{"compound": "LiV6O13", "space_group": "C2/m", "experimental value": "volume 11.22 Å³/atom (293 K, diffraction)", "method": "r2SCAN+U", "volume [Å³ per atom]": 11.2}